Computed values

DFT (r2SCAN) predicts that La2InF (space group P4/nmm) has a volume of 27.6 Å³/atom.

r2SCAN+rVV10 gives PtSiS (space group Pbca) a lattice thermal conductivity in its best direction at 300 K by the Boltzmann equation in r2SCAN of 41.59 W/(m K).

HSE06 with spin-orbit coupling where it matters, over all directions gives CuHg<sub>2</sub>GaS<sub>4</sub> (space group I-4) a mean electron effective mass of 0.12 m_e.

DFT (r2SCAN) gives the (111) surface of Ag2CdSnO4 (space group C2/m) an ionization energy of 5.46 eV.

Boltzmann equation in r2SCAN predicts that VW<sub>6</sub>O<sub>12</sub> (space group P1) (remark: without scattering by spins) has a ratio of the best direction's lattice thermal conductivity to the worst's at 300 K by the Boltzmann equation in r2SCAN of 1.54, a lattice thermal conductivity in its worst direction at 300 K by the Boltzmann equation in r2SCAN of 7.61 W/(m K), a mean lattice thermal conductivity at 300 K by the Boltzmann equation in r2SCAN of 9.07 W/(m K) and a mean lattice thermal conductivity in r2SCAN at 300 K in grains of 50 nm of 3 W/(m K).

r2SCAN, Reuss's bound at 300 K predicts that yttrium orthoborate (space group R-3c) has a Reuss bulk modulus at 300 K by r2SCAN of 139.3 GPa. In the lab, YBO3 (monoclinic pseudo-vaterite, C2/c) shows a bulk modulus of 164 GPa (high-pressure powder XRD).

HSE06 with independent particles predicts that Pb<sub>5</sub>Cu<sub>2</sub>Se<sub>6</sub> (space group P4mm) has an electronic permittivity by independent particles on HSE06's bands of 13.44 and an absorption coefficient at 248 nm on HSE06's bands of 118.06 per μm.

DFT (r2SCAN) predicts that MoBSe (space group P-3m1) has a density of 6.91 g/cm³, a cohesive energy of 5.26 eV/atom and a states at Fermi level of 0.345 per eV per atom.

r2SCAN, from the Fermi surface gives tetragonal diplatinum silicide a mean plasma frequency of 7.36 eV.

DFT (r2SCAN) predicts that SrY2O4 (space group Pnma) has a density of 5.35 g/cm³, an energy above competing phases of -11 meV/atom and a cohesive energy of 6.68 eV/atom. Measurements on SrY2O4 (Pnma) find a density of 5.28 g/cm³ (ceramic, 298 K, bulk density of sintered sample, 98.8% dense).

DFT (r2SCAN) gives FeZn (space group P4/mmm) a formation energy of -0.01 eV/atom.

DFT (r2SCAN) gives a (110)-oriented surface of Y<sub>4</sub>C<sub>5</sub> (space group Pbam) a work function of 3.55 eV.